Computed values

When Na2LiCoH6 in P-3m1 is calculated with MACE-MPA-0 (machine-learned potential), the volume is 10.5 Å³ per atom.
We ran rSCAN on Se in Pm3̄m (at 1.5 GPa) and found that its volume is 21.9 Å³ per atom. Experiment gives Se (P21/c) at ambient pressure a volume of 28.47 Å³/atom (173 K, diffraction).
We ran DFT-PBEsol on PtPdZnGa in P4mm (on the lattice of PtPdAgGa) and found that its density of states within about 0.2 eV of the Fermi level is 0.314 states/eV per atom, its mean Fermi velocity is 7.559 10⁵ m/s, its shear modulus (Hill average) is 38.29 GPa, its Young's modulus (Hill average) is 104.8 GPa, its elastic constant C11 is 198.6 GPa and its elastic constant C12 is 84.99 GPa.
We ran DFT-PBEsol on Mg₅CdS₂Se₄ in P1 and found that its hole mass (harmonic mean over directions) is 0.503 m_e.
We ran DFT (LDA) on Mn3CdGe2 in P6/mmm and found that its volume is 14.8 Å³ per atom.
When H₄MnSb₃NS₆ in R3 is calculated with hybrid DFT (HSE06), the density is 3.443 g/cm³, the mean distance to the nearest neighbour is 1.956 Å, the lattice constant a is 9.687 Å, the lattice constant c is 11.23 Å and the mean distance from the Sb site to its 3 nearest neighbours is 2.458 Å.
When KFeO3 in Pm-3m is calculated with rev-vdW-DF2, the net moment is 0.79 μB per atom.
We ran rev-vdW-DF2 on ordered Ta₀.₂₅Nb₀.₇₅N in Cm and found that its theoretical band gap is 0.00 eV.